At the DFT (PBEsol) level, wurtzite MgS (space group P63mc) (-0.8% biaxial strain in the (0001) plane) (remark: without LO-TO splitting) shows a top optical phonon of 342 cm⁻¹. As measured, unstrained MgS (Fm-3m) has a highest zone-centre phonon of 240 cm⁻¹ (infrared spectroscopy). At the DFT (PBE) level, Ni9Al3C (space group P4/mmm) (at 3 GPa) shows a volume of 11.0 Å³ per atom. According to DFT (PBE), L10 NiFe (space group P4/mmm) (started as Cmmm) has a density of 8.421 g/cm³, a mean distance to the nearest neighbour of 2.512 Å, a lattice constant a of 2.512 Å, a lattice constant c of 3.581 Å and a shortest distance from Ni to another atom of 2.512 Å. Experiment gives it a = 2.533, c = 3.582 Å (diffraction). Experiment gives NiFe (tetrataenite, P4/mmm) a density of 8.28 g/cm³. According to MACE-MPA-0 (machine-learned potential), orthorhombic tridymite (SiO₂) (space group C222₁, orthorhombic) (+1% equibiaxial strain in (001)) has an energy relative to the unstrained cell of 0.703 meV/atom and a mean in-plane stress, positive in tension of 0.661 GPa. At the DFT (r2SCAN) level, CsKAgAuCl₆ (space group F4̄3m, cubic) shows a density of states within about 0.2 eV of the Fermi level of 0.229 states/eV per atom. According to rev-vdW-DF2, Sn₂ZnF₆ (space group Immm, orthorhombic) has an energy of formation of -2.30 eV per atom. At the DFT (r2SCAN) level, Cs₃MnCu₂F₉ (space group P4/mmm, tetragonal) shows a net moment of 0.20 μB per atom. At the PET-OMat-S (machine-learned potential) level, NaCu₂ (space group Fd3̄m, cubic) shows an energy of formation of 0.09 eV per atom.